crystal & space group & system & theory & remark & mean atomic volume [A^3/atom] & experimental value \\
\hline
CsRbFe$_4$As$_4$ & Cmmm, no. 65 & -2.4% biaxial strain in the (100) plane & DFT (PBE) & - & 20.8 & - \\
La$_2$FeAlO$_6$ & P4/mmm, no. 123 & - & DFT (PBE) & doubtful & 11.2 & - \\
rock-salt hafnium carbide & - & +0.5% biaxial strain in the (110) plane & DFT (PBEsol) & - & 12.3 & - \\
AlCl3 & #167 & - & MACE-MPA-0 (machine-learned potential) & - & 21.5 & AlCl3 (C2/m): volume 22.09 Å³/atom (diffraction) \\
HfZr$_2$N$_3$ & P2/m, no. 10 & +1.5% biaxial strain in the (001) plane & SevenNet-0 (machine-learned potential) & - & 12.2 & - \\
TaIrCo2 & P4/mmm & - & r2SCAN meta-GGA & - & 12.9 & - \\
In$_5$P$_4$As & I-4, no. 82 & at 2 GPa & DFT (PBE) & - & 26.0 & - \\
titanium dioxide (TiO$_2$) & P3$_2$21, no. 154 & +0.8% biaxial strain in the (0001) plane & PET-OMAD-S (machine-learned potential) & - & 19.7 & unstrained TiO2 (P42/mnm): volume 10.40 Å³/atom (diffraction) \\
AlB$_3$P$_4$ & P-6m2, no. 187 & - & PBE+D3(BJ) & - & 18.0 & - \\
Ti & Fm-3m & - & DFT (PBE) & - & 17.3 & Ti (P63/mmc): volume 17.66 Å³/atom (diffraction) \\
Ge$_7$Sn & Cm, no. 8 & - & DFT (PBEsol) & - & 24.2 & - \\
WMoS2Se2 & P-6m2 & -2% uniaxial strain along [1-100] & GFN1-xTB (tight binding) & - & 18.0 & - \\
CuInPI & I2$_1$2$_1$2$_1$, no. 24 & +3% biaxial strain in the (100) plane & PET-OMat-S (machine-learned potential) & - & 28.3 & - \\
K$_4$PbI$_6$ & Pbam, no. 55 & +2% uniaxial strain along [001] & DFT (PBEsol) & - & 41.0 & - \\
Ca$_3$MnGe$_2$O$_8$ & C2/c, no. 15 & - & PBE+U & - & 13.5 & - \\
palladium dioxide (PdO$_2$) & Fm-3m, no. 225 & - & DFT (PBEsol) & - & 10.0 & - \\
Bi3Fe2CoO9 & C2/m & - & PBE+U & - & 12.6 & - \\
Ga$_2$BiAlO$_6$ & Cm, no. 8 & - & DFT (PBEsol) & - & 11.9 & - \\
HfMoN$_2$ & P-6m2, no. 187 & +1.5% biaxial strain in the (11-20) plane & CHGNet 0.3.0 (machine-learned potential) & - & 10.8 & - \\
ZnGeSn2N4 & I-4 & - & DFT (PBEsol) & - & 14.0 & - \\
TiGeSi$_2$O$_8$ & P3m1, no. 156 & - & DFT (PBEsol) & - & 19.6 & - \\
MoSiC$_2$ & R3m, no. 160 & - & DFT (PBE) & - & 11.7 & - \\
Hf2Ti2NbN5 & Cm & +2% uniaxial strain along [001] & MACE-MPA-0 (machine-learned potential) & - & 10.9 & - \\
Ga2NAs & P3m1 & - & DFT (PBE) & - & 17.4 & - \\
HfZrTi$_2$O$_8$ & Pmm2, no. 25 & - & r2SCAN meta-GGA & - & 10.5 & - \\
In$_2$GaNAs$_2$ & Imm2, no. 44 & +0.8% biaxial strain in the (010) plane & DFT (PBE) & - & 22.7 & - \\
In$_5$Cl$_9$ & R-3c, no. 167 & +1.2% biaxial strain in the (0001) plane & DFT (PBEsol) & - & 27.4 & unstrained In5Cl9 (R-3c): volume 28.01 Å³/atom (diffraction) \\
IrCoNiSi$_6$ & I4mm, no. 107 & at 6 GPa & DFT (PBEsol) & - & 13.1 & - \\
cubic lanthanum aluminate & - & - & r²SCAN+D4 & - & 10.8 & volume 11.11 Å³/atom (diffraction) \\
CaLaFeTiO$_6$ & F-43m, no. 216 & - & DFT (PBEsol) & doubtful & 10.9 & - \\
trirutile-type magnesium tantalate & - & - & DFT (PBEsol) & - & 11.4 & volume 11.38 Å³/atom (diffraction) \\
copper aluminum oxide (CuAlO$_2$) & R3m, no. 160 & - & MACE-MPA-0 (machine-learned potential) & - & 11.6 & CuAlO2 (R-3m): volume 10.04 Å³/atom (diffraction) \\